Computed values

zinc silicate phase III(210) surface by GGA-PBEsol -> ionization potential 7.13 eV
tetragonal TlPd₆NiH₂ [#123] by GGA-PBEsol -> largest atomic moment 0.89 μB, magnetisation 0.00 T, size of the spin polarisation at Fermi level 0.00 %, lead of parallel spins over the best other order -28 meV per magnetic atom
CrIr2O7 [P4/nmm] by r2SCAN+rVV10 -> density 7.61 g/cm³, energy above competing phases 258 meV/atom, cohesive energy 4.92 eV/atom, states at Fermi level 0.23 per eV per atom
monoclinic germanium disulfide [#9] by HSE (remark: relaxed again to an a axis 22% longer than its try's) -> scattering efficiency of the strongest Raman line above 50 cm⁻¹ in HSE06 1044.9 10⁻⁹ per cm and steradian, scattering efficiency of all the Raman lines above 50 cm⁻¹, longitudinal ones aside, in HSE06 5406.0 10⁻⁹ per cm and steradian, share of the strongest Raman line in the spectrum's area, in HSE06 19 %, highest vibration at Γ, without the longitudinal shift, in HSE06 499 cm⁻¹
orthorhombic Nb₄MnTe₄ [#72] by r2SCAN+rVV10 -> energy of formation -0.48 eV per atom
monoclinic SnBaSb₂S₆ [#15] by r2SCAN+rVV10 -> net moment 0.00 μB per atom
triclinic Fe₂F₅ [#2] by r2SCAN+U -> volume 13.2 Å³ per atom
monoclinic TcMnF₆ [#13] by r2SCAN+U -> largest atomic moment 4.10 μB, magnetisation 0.00 T, lead of parallel spins over the best other order -41 meV per magnetic atom
trigonal ZnCo₂(01-11) surface [#164] by r2SCAN+rVV10 -> work function 4.97 eV
triclinic Ga₂Hf₂N [#1] by r²SCAN -> calculated band gap 0.00 eV
triclinic ordered W₀.₅Mo₀.₅S₄ [#1] by the RPA on formation and cohesion (on r2SCAN's orbitals) -> formation energy by the RPA -0.52 eV per atom, cohesive energy by the RPA 4.18 eV per atom
CuAu-type copper indium sulfide by r²SCAN -> energy of formation -0.64 eV per atom [experiment: CuInS2 (I-42d): formation enthalpy = -0.5744 eV/atom]
orthorhombic Fe₂KSe₃ [#63] by r2SCAN+rVV10 -> energy of formation -0.76 eV per atom
CaSiO3 [R-3] by HSE -> calculated band gap 6.21 eV
Sn2WO4 [Pbcn] by r2SCAN+rVV10 -> density 7.61 g/cm³, energy above competing phases 139 meV/atom, cohesive energy 5.46 eV/atom, states at Fermi level 0.05 per eV per atom
hexagonal Fe₃Mn₂Ge(20-23) surface [#194] by r²SCAN -> surface energy 1.79 J/m²
cubic Ni₃ZnS₄ [#223] by r2SCAN+rVV10 -> net moment 0.00 μB per atom
orthorhombic Ta₂MgO₄ [#58] by r²SCAN -> net moment 0.00 μB per atom
MnP-type iron arsenide(210) surface by r²SCAN -> surface energy 1.09 J/m²
FeSc2AlO6 [P-6m2] by r2SCAN+U -> magnetisation with spins free to turn 0.00 T, net moment per magnetic atom with spins free to turn 0.00 μB
trigonal MgSb₅ [#156] by r2SCAN+rVV10 -> density 5.91 g/cm³, energy above competing phases 24 meV/atom, cohesive energy 2.74 eV/atom, states at Fermi level 0.10 per eV per atom
trigonal BiNi₂Mg [#143], no spin by r2SCAN+rVV10 -> energy of formation -0.10 eV per atom
cubic MnLiTe₂ [#227] by r²SCAN -> density 5.49 g/cm³, energy above competing phases 45 meV/atom, cohesive energy 3.04 eV/atom, states at Fermi level 0.39 per eV per atom
trigonal Ti₈Mg₆N₇ [#164], plane: (0 0 1), along: 1 0 0 by GGA-PBEsol -> ideal shear strength 1.9 GPa, shear strain at the peak stress 4 %